Simulation summary

B2 TiRh (Pm-3m) / DFT-PBE (remark: doubtful) / Fermi velocity averaged over the Fermi surface 3.105 10⁵ m/s
CdI2-type GeSe2, in the SnSe2 lattice / optB88-vdW / Fermi velocity averaged over the Fermi surface 3.195 10⁵ m/s
hexagonal HfZrN2 (hafnium zirconium nitride) (P-6m2), -2.25% axial strain in the [1-100] direction / DFT-PBEsol (remark: doubtful) / Fermi velocity averaged over the Fermi surface 4.890 10⁵ m/s
tetragonal AgTe2Se (I4/mmm), -4.5% axial strain in the [001] direction / DFT (r2SCAN) / Fermi velocity averaged over the Fermi surface 7.254 10⁵ m/s / uniaxial tensile stress (negative in compression) -3.557 GPa
cubic intermetallic In2Pb (Fm-3m) / DFT-PBE / Fermi velocity averaged over the Fermi surface 6.722 10⁵ m/s
LiAlTe2 (Amm2) / PBE+D3(BJ) / Fermi velocity averaged over the Fermi surface 6.603 10⁵ m/s
AlSi3 (P-6m2) / rSCAN (remark: doubtful) / Fermi velocity averaged over the Fermi surface 13.05 10⁵ m/s
tetragonal intermetallic Al2Ir (P4/mmm) / WC (remark: doubtful) / Fermi velocity averaged over the Fermi surface 8.379 10⁵ m/s
hexagonal BiI (bismuth iodide) (P63/mmc) / DFT (LDA) / Fermi velocity averaged over the Fermi surface 4.964 10⁵ m/s / total energy with respect to the C2/m structure 678.9 meV atom⁻¹
trigonal intermetallic PbSnBi2 (P3m1), -0.75% isotropic strain within the (0001) plane / DFT (LDA) (remark: doubtful) / Fermi velocity averaged over the Fermi surface 5.800 10⁵ m/s
B1 FeO, -1% isotropic strain within the (001) plane / DFT (LDA) / Fermi velocity averaged over the Fermi surface 3.103 10⁵ m/s / highest spin magnetic moment among all atomic sites 3.343 μ_B / E_strain 1.354 meV atom⁻¹ / average of the two in-plane principal stresses (tension taken as positive) -1.962 GPa; vs measured: FeO (Fm-3m): ordered moment 4.03 μB (for Fe, for the composition Fe₀.₉₉O, at 8 K, by neutron diffraction, on a powder)
tetragonal intermetallic NiMgZn2 (P4/mmm), in the NiHgZn2 lattice / revTPSS (remark: doubtful) / Fermi velocity averaged over the Fermi surface 5.589 10⁵ m/s
trigonal In2NAs (P3m1) / DFT-PBEsol (remark: doubtful) / Fermi velocity averaged over the Fermi surface 3.355 10⁵ m/s
cubic intermetallic TiNbRu2 (Fm-3m), under 10 GPa pressure / DFT-PBEsol / Fermi velocity averaged over the Fermi surface 3.606 10⁵ m/s
NiAs-type CrSb (P63/mmc), at 5 GPa / DFT (LDA) (remark: doubtful) / Fermi velocity averaged over the Fermi surface 3.228 10⁵ m/s
tetragonal intermetallic AuGa2 (P4/mmm) / DFT-PBE (remark: doubtful) / Fermi velocity averaged over the Fermi surface 9.656 10⁵ m/s